DFT results

TaWMo2S8 in P3m1, +1% biaxial strain in the (0001) plane
functional: r²SCAN+D3(BJ)
unit-cell edge length a: 3.240 angstrom
lattice constant c: 24.53 angstrom
mass density: 6.053 g/cm^3
mean nearest-neighbour (NN) spacing: 2.425 angstrom
smallest first-neighbour distance of sulfur: 2.417 angstrom
maximum first-shell bond length around sulfur: 2.446 angstrom

ScYTa2O8 in P2
functional: r²SCAN+rVV10
mh* (harmonic average over directions): 2.260 m_e

InGaPSb in R3m, +1.2% uniaxial strain along [0001]
functional: PET-OMat-S (machine-learned potential)
remark: without LO-TO splitting
maximum zone-center phonon frequency (no LO-TO splitting): 300 cm-1

Zr3S2Se4 in P3m1, on the lattice of Ti3S2Se4
functional: r²SCAN+D3(BJ)
mean nearest-neighbour (NN) spacing: 2.575 angstrom
Zr-site bond length averaged over the 6 nearest neighbours: 2.590 angstrom

Al3P2As in P-4m2
functional: PET-OMat-S (machine-learned potential)
elastic tensor component C44: 56.38 GPa
isotropic Poisson ratio (VRH): 0.260
empirically estimated Vickers hardness: 6.645 GPa
polycrystalline P-wave velocity: 6.987 km s⁻¹
vt (polycrystal): 3.982 km s⁻¹
Debye temperature from elastic wave velocities: 472.2 K

kesterite Cu2CdGeSe4
functional: DFT (LDA)
atomic volume: 22.0 Å³ per atom

IrCuZnSn in I-4m2
functional: DFT (r2SCAN)
atomic volume: 15.0 Å³ per atom

Cd2SSe in R3m, -3% biaxial strain in the (0001) plane
functional: DFT (r2SCAN)
atomic volume: 26.2 Å³ per atom

In2TlAl2Sb5 in Imm2
functional: PET-OMat-S (machine-learned potential)
formation enthalpy: -0.07 eV/atom

tetragonal rutile SnO2, +3.6% biaxial strain in the (110) plane
functional: hybrid DFT (HSE06)
calculated direct band gap: 2.092 eV
measured: unstrained SnO2 (rutile, P42/mnm): band gap = 3.7 eV (0 K)

ordered In0.6Ga0.4As in R3m
functional: DFT (r2SCAN)
remark: without LO-TO splitting
maximum zone-center phonon frequency (no LO-TO splitting): 262 cm-1
measured: In0.6Ga0.4As (alloy, F-43m): highest zone-centre phonon = 255 cm⁻¹ (far-infrared reflectivity)

CuZn2GaTe4 in I-42m, +1.6% biaxial strain in the (100) plane
functional: AM05
E_strained − E_unstrained: 2.863 meV per atom
average of the two in-plane principal stresses (tension taken as positive): 1.047 GPa

Mg2SiTe2Se2 in Fmm2
functional: r²SCAN+D4
average high-frequency dielectric constant: 5.265
static refractive index n(0) averaged over directions: 2.295

La2Au3Ga in Pmm2, on the lattice of Sr2Au3Ga
functional: DFT (r2SCAN)
softest optical mode frequency at q = 0 (negative if unstable): 44.60 cm-1

Pt2CdGa in P4/mmm
functional: hybrid DFT (HSE06)
average DOS within approximately ±0.2 eV of the Fermi level: 0.213 states/eV per atom
average Fermi velocity: 9.586 10⁵ m/s
isotropic shear modulus μ (Hill approximation): 46.50 GPa
polycrystalline Young's modulus (Hill): 127.6 GPa
elastic tensor component C11: 236.3 GPa
elastic tensor component C12: 105.2 GPa

Ba6InGaO10 in I-42m
functional: rev-vdW-DF2
remark: doubtful: it includes the strain energy of another functional's geometry
formation enthalpy: -2.42 eV/atom

Pd2Ga3 in P-3m1
functional: DFT (r2SCAN)
remark: without LO-TO splitting
maximum zone-center phonon frequency (no LO-TO splitting): 218 cm-1

BaZnGa3 in I-4m2
functional: DFT (LDA)
average DOS within approximately ±0.2 eV of the Fermi level: 0.323 states/eV per atom

CrPt3 in Pm-3m, on the lattice of CrAu3
functional: WC
total magnetic moment per atom: 0.75 μB/atom
measured: CrPt3 (Pm-3m): net moment = 0.63 μB/atom (from the magnetisation, on an annealed alloy)

CaZrRhAl in F-43m
functional: B3LYP
calculated direct band gap: 2.004 eV

MgHg4STe4 in Imm2, -2% uniaxial strain along [001]
functional: hybrid DFT (HSE06)
calculated direct band gap: 0.349 eV
E_strained − E_unstrained: 0.979 meV per atom
uniaxial tensile stress (negative in compression): -0.472 GPa

hexagonal Ge2Bi2Te5
functional: hybrid DFT (HSE06)
calculated band gap Eg: 1.03 eV

Ti4AlC2Se in P-6m2
functional: DFT (PBEsol)
bulk modulus: 156 GPa

W3Fe in Fm-3m
functional: DFT (r2SCAN)
remark: not the ground state
formation enthalpy: 0.20 eV/atom

Ti6C in P-31m
functional: DFT (PBEsol)
remark: without LO-TO splitting
maximum zone-center phonon frequency (no LO-TO splitting): 611 cm-1

B3PAsSb in Imm2
functional: DFT (PBEsol)
atomic volume: 14.2 Å³ per atom

chalcopyrite LiGaSe2
functional: DFT (PBEsol)
atomic volume: 23.0 Å³ per atom
measured: LiGaSe2 (Pna21): volume = 22.98 Å³/atom (diffraction)

MgV4InN2 in P-6m2
functional: hybrid DFT (HSE06)
average DOS within approximately ±0.2 eV of the Fermi level: 0.539 states/eV per atom

NaAlS2 in P-3m1
functional: DFT (PBEsol)
calculated direct band gap: 3.154 eV

YCo2Ge2 in I4/mmm, +3% biaxial strain in the (001) plane
functional: BEEF-vdW
atomic volume: 16.4 Å³ per atom

ordered MgSe0.5Te0.5 in R-3m, at 2 GPa
functional: hybrid DFT (HSE06)
calculated band gap Eg: 1.16 eV

wurtzite H4NF
functional: TPSSh
calculated direct band gap: 7.718 eV